Calculated properties

With DFT-r2SCAN, we obtain for indium replacing tin (InSn) (3-fold site) in As₃Sn₄ (R3̄m, #166) (1 in every 16 substituted) (remark: doubtful: the average over energy may be far from the value at the Fermi level itself, and can even change the other way) a near-Fermi-level density of states (DOS, window half-width ≈ 0.4 eV) of 0.333 states/eV per atom. Calculations on CrMn₃Te₄ (P3̄m1, #164) with DFT-PBEsol (remark: not the ground state) yield a cell volume per atom of 20.8 A^3/atom. Calculations on a (001)-oriented surface of C2/c iron(II) metasilicate clinopyroxene (9.9 Å thick layer) with DFT-PBE yield a highest spin moment of any atom of 3.366 Bohr magnetons. Calculations on the (11-20) surface of GaAl2P3 (P3m1) (7.7 Å film) with HSE06@PBE yield a calculated Eg (direct) of 2.268 eV. Calculations on Li2TaNbO6 (R-3) with WC yield a calculated Eg (direct) of 2.894 eV. Calculations on Pb₂SeSnTe₂ (P3̄m1, #164) with DFT-PBEsol yield a lattice parameter a of 4.441 Å, a c lattice constant of 10.87 Å, a calculated density of 7.759 g/cc, an average nearest-neighbour interatomic distance of 3.104 Å and a shortest interatomic contact of 3.069 Å. Calculations on AgTi₂Zn (P4/mmm, #123) with MACE-MPA-0 (machine-learned potential) yield a cell volume per atom of 16.5 A^3/atom. Calculations on a (112̄0)-oriented surface of CSi₇ (P3m1, #156) (5.4 Å thick layer) with PET-MAD-S 1.6 (machine-learned potential) yield a surface energy per unit area of 1.07 J m⁻². Calculations on Zn substituting for B in calcite LuBO3 (R-3c) (16.7% Zn) with DFT-PBEsol yield a lattice parameter a of 4.999 Å, a c lattice constant of 16.02 Å, an avg. dopant–NN distance (3 neighbors) of 1.819 Å and a relative change in volume per atom of 2.753 %. With DFT-r2SCAN, we obtain for a neutral phosphorus self-interstitial (Pᵢ) in tungsten monophosphide (P6̄m2, #187) (36 atoms per supercell) a near-Fermi-level density of states (DOS, window half-width ≈ 0.4 eV) of 0.381 states/eV per atom. Calculations on tin replacing bismuth (SnBi) in a sheet of BiSbTe₃ (1 in every 4 substituted) with PBE+D3 yield an electron work function of 4.97 eV. Calculations on epsilon-hafnium(II) hydride with DFT-PBEsol yield a cell volume per atom of 8.5 A^3/atom. In experiments on it, the volume is 8.77 Å³/atom (diffraction).